compound; space group; system; functional; remark; result; measured
GeSiC; P3m1; -; PBEsol; -; D(E) averaged from about 0.2 eV below to about 0.2 eV above EF 0.230 states/eV per atom; -
CdB₂TiO₆; R3̄; -; PBEsol; -; volume per atom 10.1 Å3/atom; -
ScLaBr₄Cl₂; Pm; [001] axis strained uniaxially by -0.75%; SCAN; doubtful: the cell may not be fully relaxed; me* 2.18 mₑ; -
MoW₂O₉; Cmmm; -; PBE0@PBE; -; calculated direct gap Eg,dir 3.209 eV; -
6H-SiC; P63mc; started as P63mc (form 2); LDA; -; volume per atom 10.2 Å3/atom; volume = 10.36 Å³/atom (6-layer polytype, diffraction)
ordered PdGe₀.₂₅Si₀.₇₅; Pm; -; PBEsol; -; E_f -0.59 eV atom⁻¹; -
WMoO6; Cmm2; +1% uniaxial strain along [100]; PBE; -; "cell parameter a 10.91 angstrom; unit cell dimension b 10.82 angstrom; lattice parameter c 3.917 angstrom; density ρ 5.396 g/cm3; nearest-neighbor distance averaged over all atoms 1.786 angstrom; minimum first-shell distance around O 1.742 angstrom"; -
nickel disilicide; Fm3̄m; -; revPBE; -; volume per atom 13.7 Å3/atom; volume = 13.17 Å³/atom (diffraction)
PbCd2S3; Cc; P1 order; MACE-MPA-0 (machine-learned potential); -; volume per atom 28.9 Å3/atom; -
Ta₂AgNaO₆; R3; -; PBEsol; without LO-TO splitting; maximum zone-center phonon frequency (no LO-TO splitting) 925 1/cm; -
Ba2HfNbO6; P4/mmm; -; MACE-MPA-0 (machine-learned potential); -; "G_VRH 81.14 GPa; Young's modulus (Voigt–Reuss–Hill average) 207.3 GPa; elastic stiffness constant C11 293.7 GPa; elastic stiffness constant C12 84.16 GPa; elastic stiffness constant C13 88.93 GPa; elastic stiffness constant C33 286.2 GPa"; -
SnZn₂GeO₆; R3; -; PBEsol; -; E_f -1.62 eV atom⁻¹; -
Al₃P₂As; I4̄m2; -; WC; without LO-TO splitting; maximum zone-center phonon frequency (no LO-TO splitting) 437 1/cm; -
TiNb3Si2C6; P3m1; -; PET-OMAD-S (machine-learned potential); -; volume per atom 12.6 Å3/atom; -
Mo₃TiN₄; P6̄m2; [112̄0] axis strained uniaxially by +0.8%; MACE-MPA-0 (machine-learned potential); -; volume per atom 10.0 Å3/atom; -
Sn2Si4CGe5; P3m1; -; PET-OMat-S (machine-learned potential); -; "G_VRH 29.48 GPa; Young's modulus (Voigt–Reuss–Hill average) 76.67 GPa; elastic stiffness constant C11 92.38 GPa; elastic stiffness constant C12 51.34 GPa; elastic stiffness constant C13 37.02 GPa; elastic stiffness constant C33 145.4 GPa"; -
ZnCd₂SeTe₂; Imm2; +6.75% shear, axes [010] and [001]; LDA; -; "nearest-neighbor distance averaged over all atoms 2.607 angstrom; minimum first-shell distance around Cd 2.622 angstrom; longest center-to-vertex distance in the Cd coordination polyhedron 2.771 angstrom"; -
HfZrMo4; F-43m; -2% uniaxial strain along [001]; CHGNet 0.3.0 (machine-learned potential); -; "total energy per atom referenced to zero strain 0.879 meV per atom; longitudinal stress in uniaxial tension (+) or compression (−) -0.752 GPa"; -
ordered Mg₀.₅Cd₀.₅Se; P3m1; -; PBE; -; calculated energy band gap 1.31 eV; -
Ti₂Zr₃HfN₆; Amm2; (001)-plane biaxial strain: -1.5%; PBE; -; "D(E) averaged from about 0.4 eV below to about 0.4 eV above EF 0.361 states/eV per atom; total energy per atom referenced to zero strain 10.38 meV per atom; mean biaxial stress (tension positive) -9.794 GPa"; -
Al₂GaBN₄; Pmm2; -; HSE06@PBE; -; calculated direct gap Eg,dir 3.563 eV; -
low quartz (silicon dioxide); -; -; PBE0@PBE; -; calculated energy band gap 8.30 eV; band gap = 9.0 eV (quartz, approximate)
orthorhombic dicalcium silicide; -; -; PBEsol; -; "density ρ 2.249 g/cm3; nearest-neighbor distance averaged over all atoms 3.000 angstrom; cell parameter a 7.463 angstrom; unit cell dimension b 4.790 angstrom; lattice parameter c 8.941 angstrom; average distance from the Ca site to its first coordination shell 3.060 angstrom"; density = 2.17 g/cm³ (PbCl2 type), a = 7.691, b = 4.817, c = 9.048 Å (powder, diffraction, on the paper's own axes)
SnPtSe4; -; sheet; PBEsol; without LO-TO splitting; maximum zone-center phonon frequency (no LO-TO splitting) 237 1/cm; -